Calculated properties

| formula | space group | case | experiment | theory | remark | maximum zone-center phonon frequency (no LO-TO splitting) [1/cm] |
|---|---|---|---|---|---|---|
| L12 Pt3Mn | - | - | - | DFT (PBEsol) | without LO-TO splitting | 210 |
| Li2PbO2 | C2/c | - | - | SevenNet-l3i5 (machine-learned potential) | doubtful: it relaxed to a cell whose proportions differ from the given one's by over 8%; without LO-TO splitting | 774 |
| Ca2Sc2CAs2 | P-6m2, #187 | under uniaxial strain of +2.4% in the [0001] direction | - | DFT (PBE) | without LO-TO splitting | 371 |
| B1 InSb | - | (001)-plane biaxial strain: +1% | unstrained InSb (F-43m): highest zone-centre phonon 179.5 cm⁻¹ (300 K, THz-TDS and far-FTIR reflectivity) | DFT (PBEsol) | without LO-TO splitting | 117 |
| FeCoPtNi | Pmmm, #47 | - | - | SevenNet-l3i5 (machine-learned potential) | without LO-TO splitting | 256 |
| MgAg2In | Fm-3m | - | - | CHGNet 0.3.0 (machine-learned potential) | without LO-TO splitting | 136 |
| Cd2ZnS3 | P3m1 | - | - | MACE-MPA-0 (machine-learned potential) | without LO-TO splitting | 302 |
| Al2SeS | R3m, #160 | - | - | PBE+D3 | without LO-TO splitting | 477 |
| InCu3S3 | R-3 | - | - | MACE-MPA-0 (machine-learned potential) | without LO-TO splitting | 265 |
| GeSiO4 | Cmmm | - | - | DFT (PBEsol) | without LO-TO splitting | 872 |
| MgSiAs2 | I-42d | on the lattice of MgSiP2 | - | DFT (PBEsol) | without LO-TO splitting | 445 |
| SrAuSi3 | I4mm | - | - | PBE+D3 | without LO-TO splitting | 362 |
| ZrN | Fm-3m | on the lattice of TiN | - | PET-OMAD-S (machine-learned potential) | without LO-TO splitting | 752 |
| HgZnSTe | R3m, #160 | P = 6 GPa | - | DFT (PBE) | without LO-TO splitting | 318 |
| L10 MnGa | P4/mmm, #123 | - | - | PET-OMat-S (machine-learned potential) | without LO-TO splitting | 254 |
| alpha-cristobalite-like CO2 | - | (001)-plane biaxial strain: -2.4% | CO2 (alpha-CO2 (cubic), Pa-3): highest zone-centre phonon 2344 cm⁻¹ (film, 65 K, infrared transmission spectroscopy) | DFT (PBEsol) | without LO-TO splitting | 1251 |
| Cs2RbI3 | I4/mmm | +1.5% uniaxial strain along [001] | - | MACE-MPA-0+D3(BJ) (machine-learned potential) | without LO-TO splitting | 80 |
| V2WTi2C5 | R-3m, #166 | - | - | MACE-MPA-0 (machine-learned potential) | without LO-TO splitting | 677 |
| AgTaO3 | Pm-3m, #221 | lattice fixed to that of KTaO3 | - | PET-MAD-S 1.6 (machine-learned potential) | without LO-TO splitting | 501 |
| GaI3 | - | sheet, on the lattice of InI3 | - | r2SCAN meta-GGA | without LO-TO splitting | 186 |
| Cu3Al | P4/mmm | -3% uniaxial strain along [001] | - | DFT (PBE) | without LO-TO splitting | 286 |
| GaAs | R-3m, #166 | lattice fixed to that of GaP | unstrained GaAs (F-43m): highest zone-centre phonon 269 cm⁻¹ (far-infrared ellipsometry) | DFT (PBEsol) | without LO-TO splitting | 316 |
| PbGeC2 | P-4m2, #115 | - | - | PBE+D3 | without LO-TO splitting | 618 |
| 4H-ZnS | - | (0001)-plane biaxial strain: -0.75% | unstrained ZnS (F-43m): highest zone-centre phonon 278 cm⁻¹ (at 16 K, by Raman scattering) | PBE+D3(BJ) | without LO-TO splitting | 350 |
| WN | P-6m2, #187 | lattice fixed to that of NbN | - | CHGNet 0.3.0 (machine-learned potential) | without LO-TO splitting | 284 |
| LiTi2N3 | Cmcm, #63 | - | - | PET-OMAD-S (machine-learned potential) | without LO-TO splitting | 795 |
| Pb2SbNbTe6 | P-3m1 | - | - | PET-OMat-S (machine-learned potential) | without LO-TO splitting | 149 |
| MoCSi | I4mm, #107 | - | - | PET-MAD-S 1.6 (machine-learned potential) | without LO-TO splitting | 573 |
| GeSe | - | two-dimensional crystal, biaxial in-plane strain ε = -1% | - | DFT (PBEsol) | without LO-TO splitting | 235 |
| HfGeO4 | Cmmm | +5.4% shear strain between [001] and [100] | - | MACE-MPA-0+D3(BJ) (machine-learned potential) | without LO-TO splitting | 785 |
| AlBN2 | Pmc21, #26 | under uniaxial strain of +3% in the [100] direction | - | DFT (PBEsol) | without LO-TO splitting | 1010 |
| Sn2SSe | Pmn21, #31 | P = 6 GPa | - | DFT-LDA | without LO-TO splitting | 258 |